C10H22I2N10NiS2 (P-1): theory against experiment

Volume
- calculated, r²SCAN+rVV10: 11 Å³/atom
- expt.: 11.68 Å³/atom (293 K, diffraction)